First-principles data

According to PBE0, Al<sub>3</sub>P<sub>2</sub>As [P3m1, trigonal] (+1.5% uniaxial strain along [0001]) has a calculated direct gap E<sub>g</sub>,dir of 3.995 eV.

According to PBE+U, colquiriite-type LiCaVF<sub>6</sub> [P-31c, trigonal] has a net magnetization of 0.22 μB/atom.

At the DFT-PBE level, PdAs2 [Pa-3] (remark: without LO-TO splitting) shows an ω<sub>max</sub>(Γ) of 249 1/cm.

At the PET-OMat-S+D3(BJ) (machine-learned potential) level, SnSiGe<sub>2</sub> [Cm, monoclinic] (-1% uniaxial strain along [100]) shows a volume per atom of 24.6 Å³/atom.

According to DFT-PBEsol, Ba2ZrTiSe6 [P-3m1] has a heat of formation of -1.58 eV per atom.

According to DFT-PBEsol, SrCeH6 [R-3m] (+1.12% shear strain between [0001] and [1-100]) has a net magnetization of 0.02 μB/atom.

Experimentally, TaSnS2 (P63/mmc) has a volume of 20.49 Å³/atom (diffraction). At the DFT-PBEsol level, TaSnS2 [P63/mmc] shows a volume per atom of 20.5 Å³/atom.

At the DFT (r2SCAN) level, CsRbGe2Cl6 [Pm] (remark: doubtful) shows a m<sub>h</sub>* (harmonic average over directions) of 2.164 m0.

At the DFT-PBE level, Si<sub>2</sub>CGe [R3m, rhombohedral] (remark: doubtful) shows a c of 17.91 Å.

According to HSE06@PBE, HAlO<sub>2</sub> [Pa-3, cubic] (+0.8% uniaxial strain along [001]) has a calculated band gap of 7.33 eV.

According to MACE-MPA-0 (machine-learned potential), the manganese nickel sulfide MnNiS<sub>2</sub> [R-3m, rhombohedral] has a heat of formation of -0.35 eV per atom.

In experiments on SbTaO4 (Pnna), the volume is 13.37 Å³/atom (diffraction). At the DFT-PBEsol level, SbTaO<sub>4</sub> [Cmmm, orthorhombic] shows a volume per atom of 13.4 Å³/atom.